Calculated properties

At the GW (G0W0@LDA) level, cubic SrTiO3 [Pm-3m] (-1.2% uniaxial strain along [111]) shows a calculated band gap of 3.42 eV. In the lab, unstrained SrTiO3 (perovskite, Pm-3m) shows a band gap of 3.26 eV. According to GW (G0W0@PBE), CsPbBrCl2 perovskite [P4/mmm, tetragonal] (ε_[001] = +0.75%, uniaxial) has a calculated band gap of 2.71 eV. In experiments on unstrained CsPbBrCl2 (alloy, Pnma), the band gap is 2.88 eV. According to LDA, In2AlSb3 [I-4m2, tetragonal] has a calculated band gap of 0.30 eV. According to GW (G0W0@PBE), zincblende SiGe (-0.75% isotropic strain within the (001) plane) has a calculated band gap of 0.92 eV. Measurements on Si0.5Ge0.5 (alloy, amorphous) find an optical gap of 1.45 eV (film, hydrogenated a-Si,Ge:H, about 50 at.% Ge, glow discharge, Tauc plot).